crystal; symmetry; system; functional; remark; result; experiment
Ga2Cu3Ag; P3m1, #156; fixed AgCu3Al2 cell; HSE06; -; computed bandgap energy 0.00 eV; -
CdMg3; Fm-3m, #225; fixed Mg3Nd cell; PBEsol+SOC; -; near-Fermi-level density of states (DOS, window half-width ≈ 0.2 eV) 0.425 states/eV per atom; -
Pb2In2KCs; P4mm, #99; -; SCAN+rVV10; doubtful; near-Fermi-level density of states (DOS, window half-width ≈ 0.2 eV) 0.183 states/eV per atom; -
ScMg6Y; P4/mmm; -; PET-MAD-S 1.6 (machine-learned potential); without LO-TO splitting; highest-frequency Γ mode without LO–TO splitting 236 cm-1; -
Au2Cs4PAs; Amm2, #38; -; optB88-vdW; -; computed bandgap energy 0.83 eV; -
C15 Ir2Y; -; -; PBEsol; -; formation energy from the elements -0.78 eV per atom; formation enthalpy -178 kJ/mol (give or take 0.029, by direct-synthesis calorimetry)
Al4PAs3; R3m; -; PET-OMAD-S (machine-learned potential); without LO-TO splitting; highest-frequency Γ mode without LO–TO splitting 430 cm-1; -
Mo2SrSi2C; P4/mmm, #123; sheared by +2.4% between the [100] and [001] axes; PBEsol; without LO-TO splitting; highest-frequency Γ mode without LO–TO splitting 574 cm-1; -
AlGaNP; R3m, #160; -; r2SCAN; -; "a 3.519 angstrom; length of lattice vector c 17.35 angstrom; density ρ 3.792 g/cm^3; average nearest-neighbor distance ⟨dNN⟩ 2.033 angstrom; shortest N–neighbor distance in the first coordination shell 1.877 angstrom; maximum first-shell bond length around nitrogen 2.117 angstrom"; -
Mn2CSb; P63/mmc, #194; -; r2SCAN+SOC; -; net spin moment 1.31 μB per atom; -
Cu2ScYO4; P-3m1, #164; -; LDA+U; doubtful; effective mass of electrons 0.64 m0; -
Ti2Ni2InBi; I-42d; -; PBEsol; -; computed bandgap energy 0.39 eV; -
Ba3SeO6; R-3, #148; -; PBEsol; without LO-TO splitting; highest-frequency Γ mode without LO–TO splitting 679 cm-1; -
AlGaO3; R-3, #148; -; r2SCAN; without LO-TO splitting; highest-frequency Γ mode without LO–TO splitting 731 cm-1; -
Ga2In5P5As2; R3m, #160; biaxially strained by +1.5% in the (0001) plane; PET-MAD-S 1.6 (machine-learned potential); -; volume per atom 25.4 A^3/atom; -
ScSrS2Cl; C2/m, #12; -; r2SCAN; -; formation energy from the elements -2.29 eV per atom; -
GaIn2PSb2; P3m1, #156; fixed In2GaAsSb2 cell; r2SCAN; -; wavenumber of the lowest-lying optical phonon at the Brillouin zone centre (negative if imaginary) 27.09 cm-1; -
CaAgSbO4; I-4; -; PBEsol; -; Debye temperature derived from elastic moduli 118.8 K; -
In2S2Se; I41md, #109; -; r2SCAN; -; volume per atom 31.3 A^3/atom; -
Sn3Ge2Si3; P3m1, #156; at p = 1.5 GPa; PBEsol; -; computed bandgap energy 0.00 eV; -
Cu2Ag2Al; I4/mmm; -; PBEsol; -; wavenumber of the lowest-lying optical phonon at the Brillouin zone centre (negative if imaginary) 104.2 cm-1; -
RaTe2; C2/c, #15; -; r2SCAN; -; volume per atom 44.6 A^3/atom; -
Ga2In2As3Sb; P3m1, #156; biaxially strained by -1% in the (0001) plane; PBEsol; -; volume per atom 26.5 A^3/atom; -
Zn4AgLiAu6; I4/mmm, #139; -; PBEsol; -; formation energy from the elements -0.25 eV per atom; -
V3Pd2; I4/mmm; -; HSE06; -; near-Fermi-level density of states (DOS, window half-width ≈ 0.2 eV) 0.610 states/eV per atom; -
CuIrMg4; I422, #97; at p = 7.5 GPa; HSE06; -; volume per atom 16.6 A^3/atom; -
TaCa4SbN6; C2, #5; -; r2SCAN; -; "orientationally averaged effective hole mass (harmonic average) 0.531 m0; maximum phonon frequency at Γ (simulation cell) 769.0 cm-1; enthalpy of mixing ΔH_mix from the C2/c end members Ca2TaN3 and Ca2SbN3 31.76 meV per atom"; -
Ga2NiCo; P4/mmm, #123; -; r2SCAN; -; net spin moment 0.28 μB per atom; -
AlNi6Zr; P4/mmm, #123; -; r2SCAN; -; wavenumber of the lowest-lying optical phonon at the Brillouin zone centre (negative if imaginary) 142.1 cm-1; -
YLaK2O4; P2/m, #10; sheared by +1.12% between the [010] and [001] axes; DD-RSH-CAM; -; computed bandgap energy 6.84 eV; -
PdSrH2; R-3m, #166; fixed BaPdH2 cell; PBEsol; without LO-TO splitting; highest-frequency Γ mode without LO–TO splitting 1794 cm-1; -
BiHgOSe; C2, #5; -; r2SCAN; without LO-TO splitting; highest-frequency Γ mode without LO–TO splitting 461 cm-1; -